Computed values

Ge3 N8 Si3 (No. 6)
functional: PW91
remark: doubtful: it includes the strain energy of another functional's geometry
ΔE$_f$: -0.6 eV atom⁻¹

La1 S4 V1 (No. 10)
functional: r2SCAN+D3(BJ)-ATM
remark: doubtful: it includes the strain energy of another functional's geometry
ΔE$_f$: -1.4 eV atom⁻¹

cubic perovskite CaNbO$_3$ (No. 221)
functional: DFT-PBEsol
ΔE$_f$: -2.8 eV atom⁻¹

In5Ga2Sb7 (R3m)
functional: MACE-MPA-0 (machine-learned potential)
ΔE$_f$: -0.1 eV atom⁻¹

NiWO4 (Cmmm), spins ferromagnetic
functional: rev-vdW-DF2
ΔE$_f$: -1.7 eV atom⁻¹
experimental value: NiWO4 (P2/c): formation enthalpy -1127 kJ/mol

Mg5 S3 Te2 (No. 119)
functional: DFT-PBE
ΔE$_f$: -1.2 eV atom⁻¹

Ba2CaSi6 (P-3m1)
functional: DFT (LDA)
remark: doubtful: it includes the strain energy of another functional's geometry
ΔE$_f$: -0.4 eV atom⁻¹

rock-salt vanadium mononitride (No. 225)
functional: DFT-PBE
ΔE$_f$: -0.9 eV atom⁻¹
experimental value: formation enthalpy -217.1 kJ/mol (fcc)

Na1 Ru3 Si2 (No. 191)
functional: DFT-r2SCAN
remark: doubtful: it includes the strain energy of another functional's geometry
ΔE$_f$: -0.1 eV atom⁻¹

SnWS2Se2 (Cm)
functional: rVV10
ΔE$_f$: -0.4 eV atom⁻¹

Bi2 Ge1 Sb2 Te7 (No. 164)
functional: DFT (LDA)
ΔE$_f$: -0.2 eV atom⁻¹

C2 Ge1 Mn6 Zn1 (No. 123)
functional: revPBE
remark: doubtful: it includes the strain energy of another functional's geometry
ΔE$_f$: 0.0 eV atom⁻¹

Mg2 O4 V1 (No. 227), ferromagnetic
functional: DFT-PBEsol
ΔE$_f$: -2.6 eV atom⁻¹

Hf1 N4 Nb2 Ta1 (No. 187), P$\bar{6}$m2 chemical order, 20% hetero-pairs
functional: PET-OMat-S (machine-learned potential)
ΔE$_f$: -1.3 eV atom⁻¹

Sb4 Se1 Te5 (No. 8)
functional: DFT (LDA)
remark: doubtful: it includes the strain energy of another functional's geometry
ΔE$_f$: -0.1 eV atom⁻¹

zirconium monosilicide (No. 225)
functional: DFT-PBEsol
ΔE$_f$: -0.8 eV atom⁻¹
experimental value: ZrSi (phase not stated): formation enthalpy -154.9 kJ/mol